Computed values

At the r²SCAN+rVV10 level, CaSnS2 (Cmcm, no. 63) shows a crystallographic density D_x of 3.95 g/cm3, a ΔE vs. competing phases of 71 meV per atom and an atomisation energy per atom of 4.39 eV/atom. According to HSE06, LiAlC (Pnma, no. 62) has a magnetic moment per atom of 0.00 μ_B/atom. At the r²SCAN+U level, CoCrO3(PO4) (P21, no. 4) shows a magnetic moment per atom of 0.00 μ_B/atom. At the HSE06 level, TlCdO2Cl (C2/m) shows a calculated E_gap of 1.82 eV. At the HSE06 level, ZnSnN2 (Pm, no. 6) shows a calculated E_gap of 1.22 eV. According to r²SCAN+U, MnFeNbO6 (R3, no. 146) has a mean atomic volume of 11.4 Å3/atom. At the r²SCAN+U level, Ca7Fe2O10 (I4/mmm, no. 139) shows a magnetic moment per atom of 0.00 μ_B/atom. According to PBE, BaI2 (Pnma, no. 62) has a crystallographic density D_x of 3.64 g/cm3, a ΔE vs. competing phases of 32 meV per atom and an atomisation energy per atom of 3.30 eV/atom. In the lab, BaI2 (C23, Pnma) shows a density of 5.15 g/cm³. According to r2SCAN, B2 NaH has a mean atomic volume of 12.6 Å3/atom. In the lab, NaH (Fm-3m) shows a volume of 14.53 Å³/atom (diffraction). At the r²SCAN+U level, CrMoO3 (R-3) shows a ΔH_f of -2.15 eV/atom. At the r2SCAN level, Li3AgS2 (P42/mcm, no. 132) shows a calculated E_gap of 2.63 eV. According to PBEsol, Ta2WMo3P2 (C2) has a crystallographic density D_x of 12.55 g/cm3 and a N(E_F) of 0.52 per eV per atom. According to r2SCAN, La2Ni17 (R-3m, no. 166) has a magnetic moment per atom of 0.46 μ_B/atom. According to HSE06, CoAlO2(OH)2 (Pmc21) has a calculated minimum direct band gap of 3.57 eV. At the PBE level, Fe6GaSn (Fm-3m) shows a ΔH_f of 0.00 eV/atom. At the r2SCAN level, Cd2(CN2)Cl2 (C2/m, no. 12) shows a bulk modulus B of 61 GPa. At the PBE level, Pd5TlAs (P4/mmm, no. 123) shows a calculated E_gap of 0.00 eV. At the r²SCAN+rVV10 level, CuTaS3 (Pnma) (remark: the crystal is unstable) shows an exothermicity of the O2 uptake reaction of 5.81 eV per molecule. According to r2SCAN, Yb3Mg3Al2Sn (P-62m, no. 189) has a shear modulus G of 29 GPa and a tensile modulus of 71 GPa. According to r²SCAN+rVV10, TaAs (I41md, no. 109) has a crystallographic density D_x of 12.35 g/cm3, a ΔE vs. competing phases of -65 meV per atom, an atomisation energy per atom of 6.36 eV/atom and a N(E_F) of 0.04 per eV per atom. At the r2SCAN level, RbK2OI (P4/mmm, no. 123) shows a crystallographic density D_x of 3.24 g/cm3, a ΔE vs. competing phases of 10 meV per atom and an atomisation energy per atom of 2.70 eV/atom. According to r2SCAN, Cs3LaBi2 (Ibam, no. 72) has a mean atomic volume of 56.9 Å3/atom. According to r²SCAN+rVV10, Si4BiAs3 (P-3m1) has a magnetic moment per atom of 0.00 μ_B/atom. At the r²SCAN+rVV10 level, Ag2PtCl6 (Fm-3m) shows a ΔH_f of -0.56 eV/atom.